Calculated properties

## NiCO3 (R-3c)
DFT (PBEsol) results
mean atomic volume: 8.7 Å^3/atom
lab value: volume 8.98 Å³/atom (diffraction)

## rhombohedral CsGeCl3
rev-vdW-DF2 results
mean atomic volume: 31.1 Å^3/atom

## TiRh (P4/mmm)
r2SCAN+rVV10 results
mean atomic volume: 14.6 Å^3/atom
lab value: volume 14.95 Å³/atom (diffraction)

## La3Te4 (I-43d)
SCAN results
mean atomic volume: 32.5 Å^3/atom
lab value: volume 31.79 Å³/atom (diffraction)

## B2 TiOs
DFT (PBE) results
mean atomic volume: 14.8 Å^3/atom
lab value: volume 14.47 Å³/atom (diffraction)

## monoclinic TaNi3
LAK results
mean atomic volume: 12.6 Å^3/atom
lab value: TaNi3 (Pmmn): volume 12.22 Å³/atom (diffraction)

## pyrite-type NiSe2 (Pa-3)
DFT (PBEsol) results
mean atomic volume: 16.5 Å^3/atom
lab value: volume 17.65 Å³/atom (diffraction)

## Sm2Mn3Sb4S12 (C2/m)
SCAN results
mean atomic volume: 22.0 Å^3/atom
lab value: volume 22.05 Å³/atom (293 K, diffraction)

## K2Cd(CN)4 (Fd-3m)
B3LYP results
mean atomic volume: 25.4 Å^3/atom
lab value: volume 24.06 Å³/atom (diffraction)

## YbFe2O4 (R-3m)
RPBE results
mean atomic volume: 12.9 Å^3/atom
lab value: volume 12.33 Å³/atom (diffraction)

## dolomite CaMg(CO3)2 (R-3)
PET-OMat (a learned potential that was trained on PBE), at its own relaxed structure and not DFT's results
mean atomic volume: 11.1 Å^3/atom
lab value: volume 10.65 Å³/atom (diffraction)

## CaTi2O4-type MgCr2O4
BEEF-vdW results
mean atomic volume: 9.7 Å^3/atom
lab value: MgCr2O4 (Fd-3m): volume 10.32 Å³/atom (293 K, diffraction)

## Na3Li(SO4)2·6H2O (R3c)
BLYP results
mean atomic volume: 10.4 Å^3/atom

## Ta4AlC3 MAX phase
r2SCAN-L results
mean atomic volume: 12.8 Å^3/atom
lab value: volume 12.64 Å³/atom (293 K, diffraction)

## CaPtO3 (Cmcm)
PBE0 results
mean atomic volume: 11.3 Å^3/atom
lab value: volume 11.40 Å³/atom (diffraction)

## BaSm2CuO5 (Pnma)
RPBE results
mean atomic volume: 15.3 Å^3/atom
lab value: volume 14.42 Å³/atom (diffraction)